Li2TiGeO5 (space group P4/nmm, no. 129)
functional: r2SCANh
calculated E_g: 5.16 eV

α-NiS (space group P63/mmc)
functional: r2SCAN0
calculated E_g: 3.73 eV
experiment: band gap = 0.15 eV (hexagonal NiAs-type, low-temperature phase, single crystal, optical reflectivity)